Compound, Space group, Case, Functional, Remark, Highest phonon wavenumber at q = 0 (without LO–TO splitting) [cm-1], measured
K4ZnP2, R-3m, +1% biaxial strain in the (0001) plane, r²SCAN, without LO-TO splitting, 418, "unstrained K4ZnP2 (R-3m): highest zone-centre phonon = 415 cm⁻¹ (powder, far-infrared absorption)"
BaHg, Pm-3m, -, PBE+D4, without LO-TO splitting, 73, -
Li12Sc4SO11, Amm2, -, GGA-PBEsol, without LO-TO splitting, 701, -
Al3InP4, P-43m, "biaxial ε_∥ = +1%, (001) plane", GGA-PBEsol, without LO-TO splitting, 418, -
CdB4Ge, Pmmm, -, PET-MAD-S 1.6 (machine-learned potential), without LO-TO splitting, 744, -
BiSbSe2Te, R3m, -1.2% biaxial strain in the (0001) plane, DFT-LDA, without LO-TO splitting, 186, "unstrained BiSbSe2Te (R3m): highest zone-centre phonon = 186.6 cm⁻¹ (5 K, polarised Raman scattering)"
Pt3Cd3Ga2, Pm, -, PET-OMat-S (machine-learned potential), without LO-TO splitting, 225, -
tantalum digermanide, I4/mmm, +3% axial strain along [100] at fixed cross-section, GGA-PBEsol, without LO-TO splitting, 222, -
rutile tin dioxide, P4_2/mnm, "biaxial ε_∥ = +1.2%, (110) plane", SevenNet-l3i5 (machine-learned potential), without LO-TO splitting, 705, "unstrained SnO2 (rutile, P42/mnm): highest zone-centre phonon = 776 cm⁻¹ (single crystal, B2g, Raman)"
stishovite (silica), -, +2.4% axial strain along [110] at fixed cross-section, GGA-PBEsol, without LO-TO splitting, 901, unstrained SiO2 (P42/mnm): highest zone-centre phonon = 966.2 cm⁻¹ (Raman)
arsenic triiodide, R-3, under an applied pressure of 1 GPa, SevenNet-0+D3(BJ) (machine-learned potential), without LO-TO splitting, 186, AsI3 (R-3) at ambient pressure: highest zone-centre phonon = 216 cm⁻¹ (solid-state vibrational spectra)
LaIn3, Pm-3m, -, r²SCAN, without LO-TO splitting, 143, -
Cd3Be3S5Te, P3m1, -, PET-OMat-S (machine-learned potential), without LO-TO splitting, 621, -
SrF2, Pnma, -, GGA-PBE, without LO-TO splitting, 353, "SrF2 (fluorite, Fm-3m): highest zone-centre phonon = 383 cm⁻¹ (300 K)"
BaTiTe2H2, Pmm2, "biaxial ε_∥ = +0.75%, (100) plane", GGA-PBE, without LO-TO splitting, 1280, -
alpha-CsPbI3, Pm-3m, at 3 GPa, GGA-PBE, without LO-TO splitting, 116, -
ZrNbN2, P4/mmm, "biaxial ε_∥ = -1.2%, (110) plane", SevenNet-l3i5 (machine-learned potential), without LO-TO splitting, 505, -
LiBiCl6, R-3, +1% axial strain in the [0001] direction, PET-OMat-S (machine-learned potential), without LO-TO splitting, 258, -
aluminum nitride, P-6m2, -, optB88-vdW, without LO-TO splitting, 850, "AlN (F-43m): highest zone-centre phonon = 646 cm⁻¹ (film, infrared spectroscopic ellipsometry)"
A15 Mo3Os, Pm-3n, -, GGA-PBE, without LO-TO splitting, 277, -
K4ZnAs2, R-3m, -, PET-MAD-S 1.6+D3(BJ) (machine-learned potential), without LO-TO splitting, 339, -
ZrWC2, P4/mmm, -, PET-OMat-S (machine-learned potential), without LO-TO splitting, 630, -
hexagonal-diamond Ge, P63/mmc, "+3% uniaxial strain along [11-20], other dimensions held", Tersoff (force field), without LO-TO splitting, 322, "unstrained Ge (4-layer polytype, P63/mmc): highest zone-centre phonon = 299 cm⁻¹ (powder, Raman)"
CuPt-ordered In2PAs, R3m, +1% axial strain along [0001] at fixed cross-section, GFN1-xTB (tight binding), without LO-TO splitting, 322, -